Simulation summary

WAsBr, two-dimensional crystal, in-plane strain: +0.5%, biaxial
functional: GGA-PBEsol
strain energy: 0.517 meV/atom
avg. in-plane σ2D (tension > 0): 0.603 N/m

GaAl2N3 (gallium aluminum nitride) in #8, +3% strain applied along the [100] axis
functional: GGA-PBE
cell length a: 11.92 angstrom
b: 3.141 angstrom
length of lattice vector c: 7.420 angstrom
ρ_calc: 4.102 g/cm³
average nearest-neighbor distance ⟨dNN⟩: 1.919 angstrom
shortest Al–neighbor distance in the first coordination shell: 1.902 angstrom

ScTiN2 (scandium titanium nitride) in #164
functional: GGA-PBEsol
cell volume per atom: 10.1 A^3/atom

W-Mo compound WMo2 in #69, biaxially strained by -0.75% in the (001) plane
functional: EAM (force field)
strain energy: 2.768 meV/atom
average in-plane stress (tensile positive): -3.805 GPa

ordered In0.25Ga0.75As0.5Sb0.5 in #35, biaxially strained by +1% in the (001) plane
functional: SevenNet-0 (machine-learned potential)
cell volume per atom: 28.6 A^3/atom

omega-phase Ti
functional: r²SCAN
softest optical mode frequency at q = 0 (negative if unstable): 154.3 cm⁻¹

PdSe2 in Pa-3
functional: r²SCAN
polycrystalline Poisson's ratio ν (Hill average): 0.421

α-quartz SiO2 in #152
functional: GGA-PBE
cell volume per atom: 13.4 A^3/atom
observed: volume = 12.55 Å³/atom (diffraction)

NbSe2 (niobium selenide), two-dimensional crystal, uniaxial Δa/a0 = +2% at fixed transverse dimensions, with a the shortest lattice vector
functional: GGA-PBE
density of states within about 0.2 eV of the Fermi energy: 0.928 states/eV per atom
strain energy: 3.354 meV/atom
σ2D (uniaxial, tensile positive): 1.653 N/m

Ta5WN3 in Cm, -3% biaxial strain in the (100) plane
functional: PET-OMAD-S (machine-learned potential)
strain energy: 35.66 meV/atom
average in-plane stress (tensile positive): -16.00 GPa

PtNi3Pd2Si2 (platinum nickel palladium silicide) in #6
functional: SevenNet-l3i5 (machine-learned potential)
GH: 48.28 GPa
Young's modulus (Voigt–Reuss–Hill average): 133.0 GPa

Li2AgF3 (lithium silver fluoride) in #164
functional: GGA-PBE
cell length a: 2.966 angstrom
length of lattice vector c: 8.216 angstrom
ρ_calc: 4.742 g/cm³
average nearest-neighbor distance ⟨dNN⟩: 2.124 angstrom
minimum nearest-neighbour distance for Ag: 2.509 angstrom

orthorhombic MgSiN2, biaxially strained by +1.2% in the (010) plane
functional: GGA-PBEsol
remark: without LO-TO splitting
highest optical phonon frequency at Γ: 932 cm⁻¹
observed: unstrained MgSiN2 (wurtzite-derived orthorhombic, Pna21): highest zone-centre phonon = 1026 cm⁻¹ (powder, Raman)

Pb6TeS2Se3 in #8
functional: PET-OMAD-S (machine-learned potential)
E_f: -0.46 eV per atom

C15 ZrV2 in #227, ε_biax = +2.4% in the (001) plane, all other strains zero
functional: AM05
calculated E_gap: 0.00 eV
observed: unstrained ZrV2 (Fd-3m): band gap = 0 eV (a metal, no gap)

Ru-Rh compound Ru2Rh in #164
functional: SevenNet-l3i5 (machine-learned potential)
cell volume per atom: 14.1 A^3/atom

K4PtNiH4 in P4/mmm
functional: MACE-MPA-0+D3(BJ) (machine-learned potential)
GH: 9.01 GPa
Young's modulus (Voigt–Reuss–Hill average): 23.04 GPa
single-crystal elastic constant C11: 28.67 GPa
single-crystal elastic constant C12: 17.55 GPa
single-crystal elastic constant C13: 7.53 GPa
single-crystal elastic constant C33: 34.24 GPa

La3AgSiS7 in P63, -0.5% biaxial strain in the (0001) plane
functional: GGA-PBE
electron effective mass m*: 1.08 m0

Sc2InHf2N5 (scandium indium hafnium nitride) in #166
functional: GGA-PBE
cell length a: 3.236 angstrom
length of lattice vector c: 43.41 angstrom
ρ_calc: 7.992 g/cm³
average nearest-neighbor distance ⟨dNN⟩: 2.270 angstrom
shortest Hf–neighbor distance in the first coordination shell: 2.103 angstrom
longest Hf bond length in the first coordination shell: 2.349 angstrom

BiTaTe4 (bismuth tantalum telluride) in #187
functional: PET-OMat-S (machine-learned potential)
remark: doubtful: it includes the strain energy of another functional's geometry
E_f: -0.07 eV per atom

LiCH3Se3 in #33
functional: r²SCAN+D4
electron effective mass m*: 4.46 m0

ordered Ge0.5Si0.5C in #187, ε_biax = +1.5% in the (0001) plane, all other strains zero
functional: r²SCAN+rVV10
strain energy: 13.56 meV/atom
average in-plane stress (tensile positive): 9.322 GPa

fluorite-type PtGa2, biaxially strained by -0.8% in the (001) plane
functional: GGA-PBE
cell volume per atom: 18.0 A^3/atom
observed: unstrained PtGa2 (Fm-3m): volume = 17.21 Å³/atom (diffraction)

La2BiAl3S9 (lanthanum bismuth aluminum sulfide) in #65, external pressure of 6 GPa
functional: GGA-PBE
cell volume per atom: 19.2 A^3/atom

BiS2 (bismuth sulfide) in #12, -1.6% strain applied along the [100] axis
functional: GGA-PBEsol
longest S bond length in the first coordination shell: 2.810 angstrom
mean lateral strain ε_lat: 0.619 %

Li2PbSnTe4 (lithium lead tin telluride) in #82
functional: PET-OMAD-S (machine-learned potential)
single-crystal elastic constant C11: 24.42 GPa
single-crystal elastic constant C12: 19.20 GPa
single-crystal elastic constant C13: 20.32 GPa
single-crystal elastic constant C33: 29.63 GPa
single-crystal elastic constant C44: -4.71 GPa

Ge9Si5 in #160, biaxially strained by -0.8% in the (0001) plane
functional: GGA-PBEsol
relative change in the (0001) interplanar spacing: 0.317 %

LiBF4 in #63
functional: PBEsol+U
remark: doubtful: it relaxed to a cell whose proportions differ from the given one's by over 8%
reciprocal of the direction-averaged inverse hole effective mass: 4.508 m0

TaMoN (tantalum molybdenum nitride) in #156
functional: GGA-PBEsol
cell volume per atom: 12.7 A^3/atom
observed: TaMoN (P4/nmm): volume = 12.34 Å³/atom (diffraction)

LaLuCO in #160
functional: GGA-PBE
remark: doubtful: the gap is so narrow that the bands may be inverted
electron effective mass m*: 0.48 m0

SnBi2S2Te2 in #119
functional: MACE-MPA-0 (machine-learned potential)
softest optical mode frequency at q = 0 (negative if unstable): -176.3 cm⁻¹

CdPb3O4 (cadmium lead oxide) in #99
functional: MACE-MPA-0+D3(BJ) (machine-learned potential)
E_f: -1.16 eV per atom